DFT results

Pb4Te3Se in Pm-3m; GFN1-xTB (tight binding); atomic volume: 29.3 Å³/atom
PtS (platinum monosulfide) in P4_2/mmc, no. 131, P replacing S, 25% P doping; r2SCAN meta-GGA; lattice parameter along the a axis: 3.457 angstrom; length of lattice vector c: 6.258 angstrom; doped-site bond distance d_avg, averaged over the 4 nearest neighbours: 2.297 angstrom; ΔV/V (per-atom volumes): 0.132 %
CaMg7O2F12 in Pm, no. 6; SevenNet-0 (machine-learned potential); bulk modulus K: 80 GPa
α-germanium monoselenide in Pnma, no. 62, sheet, 1-layer-thick film; r2SCAN meta-GGA; valence band maximum below the vacuum level: 4.59 eV [measured: GeSe (orthorhombic layered, Pnma): ionisation energy 5.48 eV (XPS)]
MnPd in Pm-3m, no. 221, neutral Mn vacancy, calculated in a cell of 32 atoms; DFT-LDA; M_tot per cell: 4.201 Bohr magnetons; largest single-site spin moment (m_max): 3.581 Bohr magnetons
tetragonal lanthanum carbide; DFT (PBE); lattice parameter along the a axis: 3.948 angstrom; length of lattice vector c: 6.574 angstrom; volumetric mass density: 5.282 g cm⁻³; avg. NN distance rNN: 1.743 angstrom; closest atom–atom distance: 1.295 angstrom [measured: a = 3.934, c = 6.572 Å (CaC2 type, 297 K, neutron diffraction), density 5.29 g/cm³ (tetragonal, 298 K)]
Mg3Cu2Ag3 in C222, no. 21; PET-OMAD-S (machine-learned potential); VRH shear modulus G: 29.29 GPa; E_VRH: 78.49 GPa; highest Γ-point phonon frequency of the simulation cell: 319.3 cm^-1; excess enthalpy over a mechanical mixture of C222 Mg3Cu5 and C222 Mg3Ag5: 21.86 meV atom⁻¹; Hill-averaged Poisson ratio: 0.340; polycrystalline longitudinal sound velocity: 4.209 km s⁻¹
α-cristobalite-like carbon dioxide; MACE-MPA-0 (machine-learned potential); formation enthalpy: -1.01 eV atom⁻¹
ordered Mg0.25Zn0.5Cd0.25O in Pm, no. 6; r2SCAN meta-GGA; CBM effective mass: 0.23 m₀
CuRh2S4 in I4_1/amd, no. 141, neutral Cu vacancy, calculated in a cell of 28 atoms; DFT (PBEsol); electronic DOS in a window of about ±0.4 eV centered on the Fermi energy: 0.567 states/eV per atom
GeSi2 in I-4m2; HSE06 hybrid DFT; calculated smallest valence-to-conduction band gap at the same k-point: 1.233 eV
ordered Al0.25In0.5Ga0.25N in P-42m, no. 111; LDA (VWN) (remark: doubtful: it includes the strain energy of another functional's geometry); excess enthalpy over a mechanical mixture of P-43m AlIn3N4 and P-43m AlGa3N4: 28.38 meV atom⁻¹